Simulation summary

1. Rb₂ScInBr₆ (rubidium scandium indium bromide) (Fm-3m): r2SCAN+rVV10 formation energy -1.70 eV per atom
2. CuTe₂Cl (P2₁/c): DFT (PBE) volume 30.8 Å³ per atom; vs observed: volume 27.39 Å³/atom (diffraction)
3. Mg4FeH6 (Cmmm): HSE06 hybrid DFT calculated band gap 1.41 eV
4. orthorhombic antiperovskite Sr₃SiO: r2SCAN+rVV10 magnetic moment 0.00 μB per atom
5. LiVF3 (R-3): r2SCAN+rVV10 volume 10.4 Å³ per atom
6. Na2MgGe5 (I-42d): r2SCAN meta-GGA magnetic moment 0.00 μB per atom
7. PrSi2 (I41/amd): r2SCAN meta-GGA (remark: 4f moments left out) magnetic moment 0.00 μB per atom
8. ZnMnF₄ (zinc manganese fluoride) (I4₁md): r2SCAN+U largest atomic moment 4.23 μB, magnetisation 0.00 T, lead of parallel spins over the best other order -9 meV per magnetic atom
9. palladium(IV) fluoride (Cmmm): r2SCAN+rVV10 density 5.21 g/cm³, energy above competing phases 96 meV/atom, cohesive energy 2.89 eV/atom
10. GdScF6 (Imma): DFT (PBE) magnetic moment 0.00 μB per atom
11. Li₂Sr₂W₃O₁₂ (lithium strontium tungsten oxide) (R32): HSE06 hybrid DFT volume 19.5 Å³ per atom
12. Rb₂PbBr₂Cl₄ (I4/mmm): r2SCAN meta-GGA electronic permittivity by r2SCAN 3.45
13. Cs₃LiSn₄ intermetallic (Cmc2₁): HSE06 hybrid DFT calculated least direct gap 1.38 eV
14. NiAuGa₂ intermetallic (P-3m1): r2SCAN meta-GGA magnetic moment 0.00 μB per atom
15. chromium thiochloride (Pnma): DFT (PBE) volume 20.4 Å³ per atom
16. TaSbO3 (C2/m): PBEsol, harmonic lowest optical phonon at Γ (negative if imaginary) by PBEsol -13 cm⁻¹, highest phonon at Γ without the LO shift by PBEsol 861 cm⁻¹, lowest phonon among the waves that double the cell (negative if imaginary) by PBEsol -14 cm⁻¹, most imaginary phonon (negative, or 0 if there is none) by PBEsol -14 cm⁻¹, top of the phonon spectrum by PBEsol 880 cm⁻¹
17. LiBiSe₂ (lithium bismuth selenide) (R-3m): r2SCAN+rVV10 formation energy -0.83 eV per atom
18. La₄Sn₉Ge (lanthanum tin germanide) (Amm2): a learned potential, which relaxed it where DFT didn't volume, as a learned potential alone relaxes it 26.94 Å³ per atom, formation energy, as a learned potential alone relaxes it -0.673 eV per atom, energy above rivals, as a learned potential alone relaxes it 20 meV per atom
19. GdYSc₂O₆ (gadolinium yttrium scandium oxide) (Pmc2₁): DFT (PBE) formation energy -3.51 eV per atom
20. Cu₄CrBr₇ (copper chromium bromide) (F-43m): r2SCAN+U largest atomic moment 3.54 μB, magnetisation 0.11 T, size of the spin polarisation at Fermi level 93 %, lead of parallel spins over the best other order 31 meV per magnetic atom
21. La2TeO6 (P-3m1): DFT (PBE) volume 12.9 Å³ per atom
22. KIOF₄ (P1): G0W0@r2SCAN (with r2SCAN's spin-orbit coupling added) calculated least direct gap by G0W0 with spin-orbit coupling 8.68 eV, calculated excess of the least direct gap over the band gap by G0W0 with spin-orbit coupling 0.17 eV
23. MoOs6Si (P-6m2): r2SCAN meta-GGA magnetic moment 0.00 μB per atom
24. Ce₃BiO₄Cl₄ (Pmm2): r2SCAN+U density 6.04 g/cm³, energy above competing phases -4 meV/atom